AsMn2 in P4/nmm by HSE06 -> cell volume per atom 17.8 Å^3/atom [lab value: volume = 14.86 Å³/atom (diffraction)]
LiRh2Zr in P4/mmm by rev-vdW-DF2 -> cell volume per atom 15.2 Å^3/atom
AlMo2Rh in I4/mmm by MACE-MPA-0 (machine-learned potential) -> cell volume per atom 14.7 Å^3/atom
Al3As4Ga in I-42m by PET-OMAD-S (machine-learned potential) -> VRH shear modulus G 36.68 GPa, Young's modulus E in the Hill approximation 92.92 GPa, stiffness matrix element C11 98.81 GPa, stiffness matrix element C12 49.98 GPa, stiffness matrix element C13 50.25 GPa, stiffness matrix element C33 98.92 GPa
BaAl2O4 in Ama2 by HSE06 -> enthalpy of formation -3.17 eV per atom [lab value: BaAl2O4 (P63): formation enthalpy = -557.88 kcal/mol (298 K)]
Al5Ga2P4Sb3 in R3m, (11-20) plane strained biaxially by +3% by PBE0+SOC -> E(ε) − E(0) 20.27 meV/atom, mean in-plane stress (negative in compression) 4.388 GPa
SiSnO4 in P21/c by r2SCAN -> bulk modulus K 243 GPa
GaSi2Y2 in Immm by PBEsol (remark: without LO-TO splitting) -> ω_max(Γ) 389 cm^-1